## scheelite LuLF
PBE results
average volume per atom: 12 Å^3/atom

## Li3SbSe4 (P-42m)
HSE06 results
average volume per atom: 27 Å^3/atom

## NiBeP (Pnma)
PBE results
average volume per atom: 12 Å^3/atom

## Ra3SnO4(O2) (Pmmm, no. 47)
HSE06 results
average volume per atom: 18 Å^3/atom

## Cr3BC (Cmcm, no. 63)
PBE results
average volume per atom: 9 Å^3/atom

## Tl2RuBr6 (C2/m, no. 12)
r2SCAN results
average volume per atom: 31 Å^3/atom

## TlAgHgO2 (C2/c, no. 15), treated as non-magnetic
r2SCAN+rVV10 results
average volume per atom: 19 Å^3/atom

## KCr5O2N4 (P-3m1, no. 164)
r2SCAN results
average volume per atom: 10 Å^3/atom

## MnCr2V3O6(OH)6 (P1, no. 1)
r2SCAN results
average volume per atom: 8 Å^3/atom

## rhombohedral chromium trichloride (R-3, no. 148)
r2SCAN+rVV10 results
average volume per atom: 22 Å^3/atom
measured: CrCl3 (P3212): volume = 22.60 Å³/atom (diffraction)

## CsCaSb (P4/nmm, no. 129)
r2SCAN results
average volume per atom: 44 Å^3/atom

## Fe7Ge (Fm-3m, no. 225)
r2SCAN results
average volume per atom: 12 Å^3/atom

## LiRuF4 (I41md, no. 109)
r2SCAN results
average volume per atom: 11 Å^3/atom

## actinium oxyfluoride (R-3m, no. 166)
r2SCAN+rVV10 results
average volume per atom: 18 Å^3/atom

## OsOF3 (I4/m, no. 87)
r2SCAN+rVV10 results
average volume per atom: 12 Å^3/atom

## LiMnTcBr6 (P312, no. 149)
r2SCAN+U+rVV10 results
average volume per atom: 26 Å^3/atom

## AuSiAs (Cc)
r2SCAN+rVV10 results
average volume per atom: 20 Å^3/atom

## CaTi2O5 (C2/m)
PBEsol results
average volume per atom: 11 Å^3/atom

## VCr2B2 (Cmmm, no. 65)
r2SCAN results
average volume per atom: 9 Å^3/atom

## manganese bismuthide (P63/mmc, no. 194)
r2SCAN results
average volume per atom: 25 Å^3/atom

## CaGaSn (P63/mmc)
r2SCAN+rVV10 results
average volume per atom: 25 Å^3/atom

## Li2ZnGeO4 (Pc)
HSE06 results
average volume per atom: 11 Å^3/atom

## La2Ni9Sb (Cmmm, no. 65)
r2SCAN results
average volume per atom: 15 Å^3/atom

## CrFeB3 (Cmcm)
r2SCAN results
average volume per atom: 8 Å^3/atom

## AgTe2 (P-421m, no. 113)
r2SCAN results
average volume per atom: 30 Å^3/atom

## Cs5SeI3 (P63cm, no. 185)
r2SCAN+rVV10 results
average volume per atom: 52 Å^3/atom

## NbOsB (P-62m)
r2SCAN results
average volume per atom: 12 Å^3/atom

## Hg3Se2S (C2, no. 5)
HSE06+D3 results
average volume per atom: 24 Å^3/atom

## Pr2MoO6 (I41/acd)
r2SCAN results
average volume per atom: 15 Å^3/atom
measured: Pr2MoO6 (I-4c2): volume = 14.28 Å³/atom (295 K, diffraction)

## NaEuPO4 (C2/m, no. 12)
r2SCAN results
average volume per atom: 13 Å^3/atom

## LaAuSn (P-62m, no. 189)
r2SCAN results
average volume per atom: 26 Å^3/atom

## (PH3S)(PH3Se) (P1, no. 1)
r2SCAN+D4 results
average volume per atom: 15 Å^3/atom